Calculated properties

## Zr3Al (Pm-3m), at 6 GPa
DFT (PBEsol) results
bulk resistivity at room temperature: 27.8 μΩ·cm
experiment: Zr3Al (Pm-3m) at ambient pressure: resistivity 93 μΩ cm (293 K)

## WC-type TaAs
DFT (PBEsol) results
remark: doubtful
bulk resistivity at room temperature: 21.2 μΩ·cm
experiment: TaAs (I41md): resistivity 35 μΩ cm (single crystal, 300 K)

## body-centered cubic Mo, P = 2.5 GPa
DFT (r2SCAN) results
bulk resistivity at room temperature: 5.2 μΩ·cm
experiment: Mo (Im-3m) at ambient pressure: resistivity 5.2 μΩ cm (293 K)

## rock-salt LaTe (Fm-3m)
DFT (r2SCAN) results
bulk resistivity at room temperature: 30.5 μΩ·cm
experiment: resistivity 50 μΩ cm (NaCl type)